Compound, Symmetry, System, Functional, Result, experiment
monoclinic La2AlInO6, "P21/c, monoclinic", -, DFT-r2SCAN, calculated Eg 4.76 eV, -
tetragonal Sc2ZnGeN4, "I-4, tetragonal", -, DFT-PBEsol, isotropic shear modulus μ (Hill approximation) 52.57 GPa; Hill Young's modulus EH 142.0 GPa; elastic stiffness coefficient c11 204.2 GPa; elastic stiffness coefficient c12 135.9 GPa; elastic stiffness coefficient c13 140.1 GPa, -
K, Im-3m, -1% biaxial strain in the (001) plane, DFT-HSE06, calculated Eg 0.00 eV, "unstrained K (Im-3m): band gap 0 eV (a metal, no gap)"
trigonal HfW2SiC4, "P3m1, trigonal", -, vdW-DF3-opt1, DOS within ~0.2 eV of EF 0.231 states/eV per atom, -
chalcopyrite AgGaSe2, -, +0.8% uniaxial strain parallel to [110], PET-OMAD-S+D3(BJ) (machine-learned potential), strain energy per atom 0.244 meV/atom; applied uniaxial stress (σ > 0 for tension) 0.436 GPa, -
orthorhombic BaSr3SbBr5, "Imm2, orthorhombic", -, DFT-PBEsol, mh* (harmonic average over directions) 0.527 m₀; isotropic shear modulus μ (Hill approximation) 12.58 GPa; Hill Young's modulus EH 32.20 GPa; highest Γ-point phonon frequency of the simulation cell 148.0 cm^-1; Poisson's ratio (Voigt–Reuss–Hill average) 0.280; polycrystalline P-wave velocity 3.119 km/s, -
tetragonal Sc4PtIr3, "I4/mmm, tetragonal", -, r2SCAN+rVV10, DOS within ~0.2 eV of EF 0.333 states/eV per atom, -
Cu3CdZn2O6, P3m1, -, DFT-r2SCAN, DOS within ~0.4 eV of EF 0.453 states/eV per atom; degree of spin polarisation around EF -69.32 %; maximum local spin moment 0.649 μ_B, -
tetragonal Ta2Au2In, "I4/mmm, tetragonal", -, DFT-PBEsol, lowest q = 0 optical phonon frequency ν_opt (minus sign if imaginary) 63.89 cm^-1, -
MoPt2-type VPt2, -, under biaxial strain of +2% in the (001) plane, WC, V/N 14.6 Å³/atom, unstrained VPt2 (Immm): volume 14.39 Å³/atom (diffraction)
NaLi3TiS4, P-43m, -, DFT-r2SCAN, mh* (harmonic average over directions) 1.814 m₀, -
L11 PtCu, "R-3m, rhombohedral", under biaxial strain of +1.5% in the (11-20) plane, DFT-PBEsol, V/N 13.7 Å³/atom, -